DFT results

Within r2SCAN meta-GGA, SiTe2 [I-43m] is found to have a volume of 87.2 Å³/atom. CoTe3 [P21/c, no. 14] was studied in r2SCAN+rVV10, where its volume equals 23.9 Å³/atom. Within r2SCAN meta-GGA, Y2AgSi3 [P6/mmm, no. 191] is found to have a volume of 19.9 Å³/atom. Within r2SCAN+rVV10, Mg2SnGeN4 [Pmn21, no. 31] is found to have a volume of 12.7 Å³/atom. Rb3Bi2(PO4)3 [Ia-3d] was studied in r2SCAN meta-GGA, where its volume equals 14.9 Å³/atom. InSiO2(AsO4) [C2, no. 5] was studied in r2SCAN meta-GGA, where its volume equals 13.1 Å³/atom. Ca3Y3ScAl6Sn3O24 [R-3c, no. 167] was studied in r2SCAN+rVV10, where its volume equals 11.8 Å³/atom. In the lab, TeO2 (P212121) shows a volume of 15.23 Å³/atom (diffraction). Within r2SCAN+rVV10, TeO2 [P41212, no. 92] is found to have a volume of 18.6 Å³/atom.